DFT results

At the HSE06+D3 level, bismuth sulfoiodide (space group P2_1/m, #11) (using the BiSBr cell parameters) (remark: without LO-TO splitting) shows an ω_max(Γ) of 269 1/cm. When BiSI (Pnma) is measured, the highest zone-centre phonon is 284 cm⁻¹ (film, Raman).
According to PET-MAD-S 1.6 (machine-learned potential), Zr2Ge (space group I4/mcm, #140) (remark: without LO-TO splitting) has an ω_max(Γ) of 240 1/cm.
At the PBEsol level, CaCdSn2O6 (space group Imm2, #44) (using the CaMgSn2O6 cell parameters) (remark: without LO-TO splitting) shows an ω_max(Γ) of 754 1/cm.
According to r2SCAN, RbAlTe2 (space group I4/mcm) (remark: without LO-TO splitting) has an ω_max(Γ) of 344 1/cm.